Computed values

WMo3Te8 (Imm2), -1.2% uniaxial strain along [010] / rev-vdW-DF2 / cell volume per atom 25 Å³ per atom
Pt3PdSi4 (Pm, monoclinic), ε_biax = +2.4% in the (100) plane / GGA-PBE / cell volume per atom 16 Å³ per atom
Pd2SnGe (Pmn21, orthorhombic), uniaxially strained by -3% along [100] / DFT-LDA / cell volume per atom 17 Å³ per atom
CsBaClI2 (P4/mmm, tetragonal) / MACE-MPA-0 (machine-learned potential) / cell volume per atom 57 Å³ per atom
RuCo5Ni (Cm, monoclinic), uniaxially strained by -1.2% along [010] / PET-OMat-S (machine-learned potential) / cell volume per atom 11 Å³ per atom
SnWO5 (Pmn21, orthorhombic) / PET-OMat-S (machine-learned potential) (remark: doubtful) / cell volume per atom 15 Å³ per atom
Sn5SSeTe3 (I4mm) / DFT-LDA / cell volume per atom 29 Å³ per atom
zinc-blende ZnTe / r²SCAN / cell volume per atom 28 Å³ per atom; vs lab value: volume 28.22 Å³/atom (diffraction)
NbMoS2Se2 (R3m, rhombohedral) / GFN1-xTB (tight binding) / cell volume per atom 18 Å³ per atom
rock-salt InP (Fm-3m) / GFN1-xTB (tight binding) / cell volume per atom 20 Å³ per atom; vs lab value: InP (F-43m): volume 25.03 Å³/atom (diffraction)
Bi4O4Cl3Br (Amm2, orthorhombic), ε_biax = -1.5% in the (001) plane / SevenNet-0+D3(BJ) (machine-learned potential) / cell volume per atom 19 Å³ per atom
CrFeAs2 (Pmc21) / GGA-PBEsol / cell volume per atom 13 Å³ per atom
AgCu3Ni2Sn2 (R3m), at 5 GPa / GGA-PBE / cell volume per atom 14 Å³ per atom
YScN2 (I41/amd, tetragonal) / GGA-PBEsol / cell volume per atom 13 Å³ per atom
Hg3STe2 (P3m1), -0.75% uniaxial strain along [0001] / PBE+D3 / cell volume per atom 32 Å³ per atom
Li2GeTeO6 (R3, rhombohedral), ε_biax = +2% in the (0001) plane / PET-OMat-S (machine-learned potential) / cell volume per atom 10 Å³ per atom
V (Im-3m) / r²SCAN / cell volume per atom 13 Å³ per atom; vs lab value: volume 13.86 Å³/atom (diffraction)
CuZnO2 (P-4m2, tetragonal), ε_biax = +3% in the (001) plane / PET-OMat-S (machine-learned potential) / cell volume per atom 12 Å³ per atom
KAuC2N2 (R-3, rhombohedral) / SevenNet-0 (machine-learned potential) / cell volume per atom 24 Å³ per atom; vs lab value: volume 22.41 Å³/atom (diffraction)
MgZn2O3 (P3m1, trigonal) / rigid-ion Morse (force field) / cell volume per atom 12 Å³ per atom
CrW2CN2 (Imm2) / MACE-MPA-0 (machine-learned potential) (remark: not the ground state) / cell volume per atom 10 Å³ per atom
IrRhAl2 (P4/mmm), +2% biaxial strain in the (001) plane / PET-OMat-S (machine-learned potential) / cell volume per atom 14 Å³ per atom
Si5GeN8 (Pm) / PET-OMat-S (machine-learned potential) / cell volume per atom 11 Å³ per atom
face-centered cubic Ta / GGA-PBE / cell volume per atom 19 Å³ per atom; vs lab value: Ta (P-421m): volume 18.44 Å³/atom (295 K, diffraction)